[DFT (r2SCAN)] CaGa2 (P6/mmm), started as P-3m1: Fermi-level density of states = 0.425 states/eV per atom, mean Fermi speed = 7.279 10⁵ m/s
[PET-OMat-S (machine-learned potential)] Hf3VO8 (Cmmm): lowest zone-centre optic mode frequency (negative when imaginary) = -213.2 1/cm
[PET-MAD-S 1.6 (machine-learned potential)] CuInS2 (Pmn21): bulk elastic modulus = 64 GPa; vs experiment: CuInS2 (I-42d): bulk modulus = 75 GPa
[r2SCAN+D3(BJ)] GaAlBN3 (Cm), at 8 GPa: average electron effective mass = 0.60 m₀
[DFT-PBE] ScTiInC (P-6m2), +1.8% shear strain between [0001] and [11-20]: electronic density of states near the Fermi level (within about 0.2 eV) = 0.625 states/eV per atom, strain energy per atom = 0.937 meV atom⁻¹, shear stress component = 0.989 GPa
[DFT-PBEsol] NiPdGeSi (Pm), +1% biaxial strain in the (100) plane: volume = 14 Å³ per atom
[rev-vdW-DF2] WPdGe (P4/nmm): electronic density of states near the Fermi level (within about 0.2 eV) = 0.633 states/eV per atom
[DFT-PBEsol] BiSi3 (Im-3m), +2% biaxial strain in the (001) plane: electronic density of states near the Fermi level (within about 0.2 eV) = 0.555 states/eV per atom, strain energy per atom = 10.18 meV atom⁻¹, average in-plane stress (tensile positive) = 3.910 GPa
[DFT (LDA)] CdI2-type FeBr2: magnetic moment per atom = 0.0 μB/atom; vs experiment: saturation moment per atom = 1.416 μB (in a saturating field, 4.2 K, magnetization above the metamagnetic transition at 3.15 T)
[DFT-PBEsol] Ba3In2O6 (I4/mmm), -2.4% biaxial strain in the (100) plane, other dimensions held: strain energy per atom = 14.66 meV atom⁻¹, average in-plane stress (tensile positive) = -5.741 GPa
[r2SCAN+rVV10] Au2AgGe (Amm2), on the lattice of Au2AgSn: electronic density of states near the Fermi level (within about 0.2 eV) = 0.342 states/eV per atom
[HSE06@PBE] HgZn3Se2Te2 (Pmm2): theoretical E_g = 1.1 eV